DFT results

tetragonal LiBO2 [P4_12_12, tetragonal] was studied in r²SCAN, where its computed energy gap equals 8.41 eV. Experimentally, LiBO2 (P21/c) has an optical gap of 7.56 eV (vacuum-UV transmission cutoff). Within r²SCAN, cubic Ru4Co3KO12 [Im-3, cubic] is found to have a magnetization M of 0.00 Bohr magnetons per atom.